Task: estimate the AM05 result for Sc2InN3 (space group I4/mmm).
Answer: theoretical direct gap Eg,dir 0.460 eV

Q: What does PET-MAD-S 1.6+D3(BJ) (machine-learned potential) give for ordered Ga0.75Al0.25Sb (space group Pmm2, no. 25) (+1.5% uniaxial strain along [010], other dimensions held)?
A: The E_strain is 1.927 meV per atom and the stress along the uniaxial loading direction (positive for tension) is 1.397 GPa.

Task: estimate the SevenNet-0 (machine-learned potential) result for C4 Hf1 Ta3 (space group Pm-3m, no. 221).
Answer: E_f -0.75 eV atom⁻¹

Q: What does DFT (PBEsol) give for As4 B2 Ba3 (space group P212121, no. 19) (+2% biaxial strain in the (010) plane) (remark: doubtful)?
A: The conduction-band effective mass is 1.11 mₑ.

Task: estimate the DFT (PBE) result for HfNiSi4 (space group R-3m).
Answer: volume per atom 15.7 Å³ per atom

Experimentally, PbZr0.5Ti0.5O3 (alloy, P4mm) has a refractive index of 2.54 (film, ellipsometry at 633 nm). Experimentally, PbZr0.5Ti0.5O3 (perovskite, P4mm) has an electronic permittivity of 5.64 (film, spectroscopic ellipsometry).
Q: What does DFT-LDA give for ordered PbZr0.5Ti0.5O3 (space group P4mm, no. 99)?
A: The lowest optical-branch frequency at the BZ center (negative for an imaginary mode) is -30.23 cm⁻¹, the average high-frequency dielectric constant is 6.835 and the n∞ (orientational average) is 2.614.

Q: What does HSE06 hybrid DFT give for TiSiC2 (space group P63mc) (+1% biaxial strain in the (0001) plane)?
A: The theoretical E_gap is 1.88 eV.

Task: estimate the DFT (PBE) result for RuAl4 (space group C2/m) (at 10 GPa).
Answer: density of states within about 0.2 eV of the Fermi energy 0.298 states/eV per atom

Q: What does DFT (PBE) give for Sr2HfTiO6 (space group P4/mbm)?
A: The E_f is -3.35 eV atom⁻¹.

Q: What does DFT (PBE) give for SiC (space group Imm2) (-3% biaxial strain in the (001) plane)?
A: The longest C–neighbour distance in the first coordination sphere is 1.601 Å and the strain perpendicular to the (001) plane is 1.704 %.

Task: estimate the WC result for CoGa2 (space group P4/mmm) (on the lattice of AgGa2).
Answer: density of states within about 0.2 eV of the Fermi energy 0.691 states/eV per atom, average Fermi velocity 4.192 10⁵ m/s, near-EF spin polarization 19.45 % and largest local magnetic moment (spin contribution) 0.462 μB

Task: estimate the SevenNet-l3i5 (machine-learned potential) result for Ge1 S4 Sb2 (space group I-4m2, no. 119) (at 1 GPa).
Answer: volume per atom 23.4 Å³ per atom

Task: estimate the HSE06 hybrid DFT result for ordered YSc0.5Ga0.5N2 (space group R-3m, no. 166) (-4.5% uniaxial strain along [1-100]).
Answer: theoretical E_gap 1.51 eV

Task: estimate the DFT (PBEsol) result for Al2 Si2 Sr1 (space group P-3m1, no. 164) (at 1 GPa).
Answer: density of states within about 0.2 eV of the Fermi energy 0.151 states/eV per atom

Q: What does PBEsol+D3(BJ) give for Br2 H1 Mg1 Na1 (space group Pmmm, no. 47) (remark: doubtful)?
A: The conduction-band effective mass is 0.37 mₑ.

Q: What does DFT-LDA give for C1 Rh3 Y1 (space group Pm-3m, no. 221) (+3% uniaxial strain along [111])?
A: The lowest optical-branch frequency at the BZ center (negative for an imaginary mode) is 81.82 cm⁻¹.

Q: What does DFT-LDA give for ordered PtNiGa1.5Al1.5 (space group Pm, no. 6) (+3% biaxial strain in the (001) plane)?
A: The density of states within about 0.2 eV of the Fermi energy is 0.239 states/eV per atom.

When S1 Se1 W1 (alloy, P63/mmc) is measured, the optical gap is 1.77 eV (1 layer, micro-photoluminescence peak).
Q: What does DFT (PBEsol) give for S1 Se1 W1 (space group R3m, no. 160)?
A: The theoretical direct gap Eg,dir is 1.735 eV.

Task: estimate the DFT (PBEsol) result for ordered Sn0.25Ge0.25Si0.5O2 (space group Cmm2, no. 35).
Answer: theoretical E_gap 2.43 eV

Task: estimate the PET-MAD-S 1.6 (machine-learned potential) result for Cu3 F3 N1 (space group Pm-3m, no. 221).
Answer: volume per atom 10.3 Å³ per atom

Q: What does DFT (PBEsol) give for ordered LaAl1.5In0.5 (space group Pmm2, no. 25) (-1% biaxial strain in the (001) plane)?
A: The density of states within about 0.2 eV of the Fermi energy is 0.530 states/eV per atom, the E_strain is 2.127 meV per atom and the direction-averaged in-plane stress σip (positive for tension) is -1.397 GPa.

Q: What does DFT-LDA give for Cd1 Mg1 O6 Zn4 (space group P3m1, no. 156) (+1.5% uniaxial strain along [1-100]) (remark: doubtful: the gap is so narrow that the bands may be inverted)?
A: The harmonic mean of the directional hole effective masses is 0.482 mₑ.

Task: estimate the DFT-LDA result for Br2 Mn1 (space group C2/m, no. 12) (+1.6% biaxial strain in the (001) plane).
Answer: magnetization M 0.00 μ_B/atom

Q: What does DFT (PBE) give for Cd2SSe (space group C2/m) (+1.5% biaxial strain in the (100) plane, other dimensions held)?
A: The average nearest-neighbor distance ⟨dNN⟩ is 2.683 Å, the shortest Cd–X distance (X in the first shell) is 2.670 Å and the longest Cd–neighbour distance in the first coordination sphere is 3.133 Å.

Q: What does DFT (PBEsol) give for Bi1 Na2 Nb1 O6 (space group R3, no. 146)?
A: The unit-cell parameter a is 5.502 Å, the length of lattice vector c is 15.71 Å, the mass per unit volume is 5.372 g/cm³ and the average nearest-neighbor distance ⟨dNN⟩ is 2.078 Å.

Q: What does DFT (PBE) give for Pd2 Si1 (space group P63/mmc, no. 194) (at 6 GPa)?
A: The density of states within about 0.2 eV of the Fermi energy is 0.446 states/eV per atom.

Q: What does DFT (PBE) give for Nb1 O5 Ta1 (space group Pmc21, no. 26) (-1.5% uniaxial strain along [010]) (remark: doubtful)?
A: The harmonic mean of the directional hole effective masses is 4.956 mₑ.

Q: What does DFT (PBE) give for ordered Zr0.5Hf0.5Se2 (space group P4/mmm, no. 123)?
A: The volume per atom is 23.7 Å³ per atom.

Q: What does LAK give for N1 Ti1 W1 (space group Cm, no. 8) (-2.25% biaxial strain in the (001) plane, other dimensions held)?
A: The theoretical E_gap is 0.00 eV.

Q: What does DFT (PBEsol) give for Hf1 N3 Nb2 (space group P-3m1, no. 164)?
A: The volume per atom is 10.8 Å³ per atom.

Q: What does DFT (PBE) give for ordered Ta0.5Nb0.5B (space group Pm, no. 6)?
A: The theoretical E_gap is 0.00 eV.

Q: What does DFT (PBE) give for L12 TiCo3 (space group Pm-3m, no. 221)?
A: The magnetization M is 0.69 μ_B/atom.